Calculated properties

N₂SSbTi₄ in P6̄m2, hexagonal was studied in PET-MAD-S 1.6 (machine-learned potential), where its shear modulus (Hill average) equals 78.22 GPa, its Young's modulus (Hill average) equals 199.6 GPa, its elastic constant C11 equals 245.9 GPa, its elastic constant C12 equals 103.4 GPa, its elastic constant C13 equals 84.56 GPa and its elastic constant C33 equals 301.8 GPa. Au₂CuTa in P4/mmm, tetragonal was studied in MS1, where its calculated band gap equals 0.0 eV. Within DFT-PBEsol, Se substituting for Te (4-fold site) in Sc3Te4 in P-1 (1 in 20) is found to have a density of states within about 0.4 eV of the Fermi level of 0.462 states/eV per atom. GeIrZn₂ in P6₃/mmc, hexagonal was studied in DFT-PBEsol, where its lowest optical phonon at the zone centre (negative if imaginary) equals 59.30 cm⁻¹. Within TPSSh, AlGa₆InSb₈ in Fmm2, orthorhombic (large pair separation) is found to have a calculated widest gap near the Fermi level of 0.656 eV and a calculated gap between filled and empty levels of 0.656 eV. The (110) surface of ZrTi4Fe5 in P4/mmm (6.3 Å film) was studied in DFT-PBEsol, where its work function equals 4.4 eV. The (110) face of AuPd₄Sn in C2/m, monoclinic (thickness t = 14.2 Å) was studied in r2SCAN+D3(BJ)+SOC, where its work function equals 4.7 eV. The Al_Ga defect (site 2 of 3) in Ga₄Ni₃RuY₂ in P4̄m2, tetragonal (1 out of 16) was studied in HSE12s, where its density of states within about 0.4 eV of the Fermi level equals 0.411 states/eV per atom. The neutral Mn_Tl defect in CdF₆MnTl₂ in Fm3̄m, cubic (supercell of 30 atoms) was studied in DFT (r2SCAN), where its mean outward shift of the defect site's first shell of neighbours equals -0.193 Å and its largest shift of a host atom equals 0.940 Å. Within DFT-PBEsol, a neutral In vacancy in BaAg3In4 in P4/mmm (32-atom cell, from the pure elements) is found to have a defect formation energy of 1.2 eV. Within DFT (r2SCAN), a (111) surface slab of In₂NTi₆ (roughly 10 angstroms thick, using the ordered phase's crystallographic axes) is found to have a work function of 4.6 eV. Within DFT-PBEsol, the (010) face of Bi₂SeTe₂ in P2₁/m, monoclinic (thickness t = 8.7 Å) (remark: doubtful: the cells may differ in a second way, such as a distortion that only some of them made, so their differences needn't come from the stated change) is found to have a calculated smallest direct gap of 0.652 eV. When bulk Bi2SeTe2 (kawazulite, rhombohedral tetradymite-type, R-3m) is measured, the band gap is 0.28 eV (295 K, infrared transmission). α-O₃U in P3̄m1, trigonal was studied in hybrid DFT (HSE06), where its calculated smallest direct gap equals 3.412 eV. When O3U (P21) is measured, the band gap is 2.17 eV (experimental value quoted from Idriss). Within mBEEF, the (001) face of AgPt₂ in P2₁/m, monoclinic (thickness t = 8.3 Å) is found to have a work function of 4.7 eV. Within DFT-PBEsol, AlAuTi in Cmcm, orthorhombic is found to have a volume of 16 Å³ per atom. B2 AlCo was studied in EAM (force field), where its shear modulus (Hill average) equals 30.34 GPa, its Young's modulus (Hill average) equals 84.51 GPa, its elastic constant C11 equals 140.6 GPa, its elastic constant C12 equals 126.8 GPa, its elastic constant C44 equals 71.42 GPa and its Poisson's ratio (Hill average) equals 0.393. As measured, AlCo (Pm-3m) has a Young's modulus of 294 GPa (B2). I substituting for Te (site 1 of 2) in CdZn7S6Te2 in P3m1 (16.7% I) was studied in hybrid DFT (HSE06) (remark: doubtful), where its calculated widest gap near the Fermi level equals 0.872 eV. Within hybrid DFT (HSE06), the neutral V_O defect (site 2 of 2) in Mg₅NiO₆ in C2/m, monoclinic (36-atom supercell, referenced to the pure elements) (remark: doubtful: it includes the strain energy of another functional's geometry) is found to have a defect formation energy of 6.4 eV. WInO4 in I41/a was studied in AM05, where its density of states within about 0.4 eV of the Fermi level equals 0.387 states/eV per atom. Within rVV10, the Mo_W defect (site 1 of 3) in Se₇TaTeW₃ in P3m1, trigonal (x_Mo = 8.33%) (remark: doubtful: the cells may be in different spin or electronic states, so their differences needn't come from the stated change) is found to have a density of states within about 0.4 eV of the Fermi level of 0.258 states/eV per atom. PbClBr in Pnma was studied in GW (G₀W₀@PBEsol), where its calculated smallest direct gap equals 4.418 eV. The Cu_Ti defect in NiAs-type SeTi (1 out of 18) was studied in hybrid DFT (HSE06), where its density of states within about 0.4 eV of the Fermi level equals 0.529 states/eV per atom. The (110) face of AlMn₂Mo in P4/mmm, tetragonal (thickness t = 6.2 Å) was studied in DFT-PBEsol (remark: doubtful), where its net moment equals 0.6 μB per atom. The (010) surface of FrCuAs in C2/m (4.1 Å film) was studied in DFT (r2SCAN), where its surface energy equals 0.6 J/m².